{"compound": "MnHg2Te3", "space_group": "No. 8", "method": "optB86b-vdW+U", "maximum site-projected spin moment [μB]": 4.415}
{"compound": "calcite-type ferric borate", "method": "DFT-r2SCAN", "maximum site-projected spin moment [μB]": 4.140, "experiment": "ordered moment 4.7 μB (for Fe, 77 K)"}
{"compound": "Mn2SbNbO7", "space_group": "No. 46", "method": "DFT-r2SCAN", "maximum site-projected spin moment [μB]": 4.530}
{"compound": "Sc5NiN6", "space_group": "No. 164", "method": "AM05", "maximum site-projected spin moment [μB]": 0.545}
{"compound": "Ba2LaRuO6", "space_group": "No. 2", "system": "+2% uniaxial strain along [100]", "method": "WC", "maximum site-projected spin moment [μB]": 1.861, "experiment": "unstrained Ba2LaRuO6 (P-1): ordered moment 1.96 μB (powder, for Ru, neutron diffraction)"}
{"compound": "ScBiMn2O6", "space_group": "No. 146", "method": "DFT-r2SCAN", "maximum site-projected spin moment [μB]": 4.330}
{"compound": "CuAlCr2S6", "space_group": "No. 146", "method": "DFT (LDA)", "maximum site-projected spin moment [μB]": 2.597}
{"compound": "SrSnCrNbO6", "space_group": "No. 216", "method": "DFT-PBE", "remark": "not the ground state", "maximum site-projected spin moment [μB]": 2.651}
{"compound": "Mg3RhFeO6", "space_group": "No. 15", "method": "DFT-r2SCAN", "maximum site-projected spin moment [μB]": 3.950}
{"compound": "V9Tc4P", "space_group": "No. 194", "method": "DFT-PBE", "maximum site-projected spin moment [μB]": 0.000}
{"compound": "rhombohedral BiFeO3", "space_group": "R3c", "system": "+3% biaxial strain in the (0001) plane, other dimensions held", "method": "MS2", "maximum site-projected spin moment [μB]": 2.051, "experiment": "unstrained BiFeO3 (R3c): ordered moment 3.75 μB (for Fe)"}
{"compound": "MnP-type iron(III) phosphide", "method": "DFT-PBE", "maximum site-projected spin moment [μB]": 0.677, "experiment": "ordered moment 0.37 μB (MnP-type orthorhombic, helimagnetic, for Fe, neutron diffraction)"}
{"compound": "Ba2TiMnO6", "space_group": "P4/mmm", "method": "TPSS", "remark": "not the ground state", "maximum site-projected spin moment [μB]": 2.496}
{"compound": "FeBr3", "space_group": "R-3", "system": "+2.4% biaxial strain in the (0001) plane, other dimensions held", "method": "rVV10", "maximum site-projected spin moment [μB]": 3.654, "strain energy [meV atom⁻¹]": 7.132, "average in-plane normal stress (+ tensile, − compressive) [GPa]": 1.325, "experiment": "unstrained FeBr3 (R-3): ordered moment 4.9 μB (single crystal, for Fe, 4.8 K, single-crystal neutron diffraction)"}
{"compound": "CoCl2 (cobalt dichloride)", "system": "2D form", "method": "DFT-PBEsol", "maximum site-projected spin moment [μB]": 2.467}
{"compound": "SrInCrO4", "space_group": "No. 62", "method": "DFT-r2SCAN", "maximum site-projected spin moment [μB]": 1.050}
{"compound": "TiVO3", "space_group": "No. 161", "method": "PBE+rVV10L", "maximum site-projected spin moment [μB]": 1.789}
{"compound": "FeC2N2S2", "space_group": "No. 2", "system": "-0.8% biaxial strain in the (001) plane", "method": "rVV10", "maximum site-projected spin moment [μB]": 1.554, "strain energy [meV atom⁻¹]": 0.709, "average in-plane normal stress (+ tensile, − compressive) [GPa]": -0.930, "experiment": "unstrained FeC2N2S2 (C2/m): ordered moment 4.95 μB (for Fe, 10 K, neutron powder diffraction)"}
{"compound": "Zn2NiO3", "space_group": "P-3m1", "method": "DFT (LDA)", "maximum site-projected spin moment [μB]": 1.477}
{"compound": "NaGdO2", "space_group": "No. 141", "system": "+2% biaxial strain in the (001) plane", "method": "DFT-r2SCAN", "maximum site-projected spin moment [μB]": 6.864}
{"compound": "SbVAs2Cl2", "space_group": "No. 187", "method": "DFT-PBE", "maximum site-projected spin moment [μB]": 0.675}
{"compound": "In2MnFeO6", "space_group": "P-6m2", "system": "+3.38% shear strain between [0001] and [1-100]", "method": "DFT-PBE", "maximum site-projected spin moment [μB]": 3.942, "strain energy [meV atom⁻¹]": 3.309, "shear stress τ [GPa]": 2.577}
{"compound": "H12CuSnN2O6", "space_group": "No. 2", "system": "+3% biaxial strain in the (100) plane", "method": "PBEsol+D3", "maximum site-projected spin moment [μB]": 0.572}
{"compound": "CuCrS2 (copper chromium disulfide)", "space_group": "No. 160", "system": "-2% biaxial strain in the (0001) plane", "method": "DFT-PBEsol", "maximum site-projected spin moment [μB]": 2.780, "strain energy [meV atom⁻¹]": 6.802, "average in-plane normal stress (+ tensile, − compressive) [GPa]": -3.304, "experiment": "unstrained CuCrS2 (R3m): ordered moment 2.37 μB (for Cr, by neutron diffraction)"}
{"compound": "sarcopside-type Ni3P2O8", "space_group": "No. 14", "system": "at 9 GPa", "method": "LDA+U", "maximum site-projected spin moment [μB]": 1.716}
{"compound": "Li2NiMn3O8", "space_group": "R-3m", "method": "DFT-HSE06", "remark": "not the ground state", "maximum site-projected spin moment [μB]": 2.696, "experiment": "LiNi0.5Mn1.5O4 (cation-ordered cubic spinel, P4332): ordered moment 2.8 μB (for Mn, 5 K, neutron powder diffraction)"}
{"compound": "Mn2AsBr", "space_group": "No. 156", "system": "on the lattice of Mn2PBr", "method": "rVV10", "remark": "doubtful: differences from other cells or methods may come from unequal k-meshes, smearings or other settings", "maximum site-projected spin moment [μB]": 3.396}
{"compound": "SrFeNbO5", "space_group": "No. 15", "method": "DFT-r2SCAN", "maximum site-projected spin moment [μB]": 3.990}
{"compound": "rhombohedral iron trifluoride", "space_group": "No. 167", "method": "PBEsol+U", "maximum site-projected spin moment [μB]": 4.320, "experiment": "ordered moment 4.45 μB (rhombohedral, for Fe, neutron diffraction)"}
{"compound": "Cs2CoP2O7", "space_group": "No. 113", "method": "PBE+U", "maximum site-projected spin moment [μB]": 2.740}
{"compound": "Fe5CrO8", "space_group": "No. 10", "method": "DFT-r2SCAN", "maximum site-projected spin moment [μB]": 3.910}
{"compound": "H4MnO2Br2", "space_group": "No. 12", "system": "+1% uniaxial strain along [010]", "method": "DFT-PBEsol", "remark": "not the ground state", "maximum site-projected spin moment [μB]": 4.435, "strain energy [meV atom⁻¹]": 0.049, "tension-positive uniaxial stress [GPa]": 0.211}